First-principles data

## Ti2PbSrO6 [#38]
HSE06 hybrid DFT results
calculated least direct gap: 3.00 eV
calculated band gap with spin-orbit coupling: 2.99 eV
lab value: Pb0.5Sr0.5TiO3 (alloy): optical gap 3.55 eV (film)

## ZnMg2S3 [#9]
r2SCAN meta-GGA results
calculated least direct gap: 3.60 eV

## Mn3Ga2O8 [C2/m]
HSE06 hybrid DFT results
calculated least direct gap: 2.52 eV
calculated band gap with spin-orbit coupling: 2.25 eV

## CoRaF6 [#166]
r2SCAN+U results
calculated least direct gap: 2.21 eV

## Li3BiO4 [P2/c]
HSE06 hybrid DFT results
calculated least direct gap: 3.28 eV

## VOF2 [I4cm]
HSE06 hybrid DFT results
calculated least direct gap: 4.09 eV
density: 3.22 g/cm³
energy above competing phases: 15 meV/atom
lab value: VOF2 (phase not stated): density 3.396 g/cm³ (293 K, pycnometry)

## alpha-cristobalite silica
r2SCAN0 results
calculated least direct gap: 8.65 eV
density: 2.31 g/cm³
energy above competing phases: -392 meV/atom
lab value: density 2.26 g/cm³ (cristobalite, X-ray density, phase in fly ash sintered at 1200 C, X-ray diffraction); SiO2 (P42/mnm): optical gap 8.75 eV (single crystal, 290 K, optical absorption threshold)

## cesium trifluoromethoxide [#14]
HSE06 hybrid DFT results
calculated least direct gap: 8.06 eV

## In2MgN2 [#166]
HSE06 hybrid DFT results
calculated least direct gap: 1.12 eV
calculated band gap with spin-orbit coupling: 1.05 eV

## CrCu6O8 [#225]
HSE06 hybrid DFT results
calculated least direct gap: 1.52 eV

## β-NaFeO2-type lithium gallium selenide
HSE06 hybrid DFT results
calculated least direct gap: 3.21 eV
calculated band gap with spin-orbit coupling: 3.09 eV
lab value: band gap 3.65 eV (single crystal, 298 K), band gap 3.34 eV (single crystal, 298 K)

## Li4B2O5 [C2/c]
HSE06 hybrid DFT results
calculated least direct gap: 6.96 eV

## VPtO4 [#65]
HSE06 hybrid DFT results
calculated least direct gap: 1.34 eV

## pyrochlore yttrium hafnate [#227]
HSE06 hybrid DFT results
calculated least direct gap: 4.80 eV
calculated band gap with spin-orbit coupling: 4.72 eV

## triclinic cobalt metavanadate
HSE06 hybrid DFT results
calculated least direct gap: 3.02 eV
density: 4.21 g/cm³
energy above competing phases: 38 meV/atom

## ZnNa2S2 [#72]
HSE06 hybrid DFT results
calculated least direct gap: 3.57 eV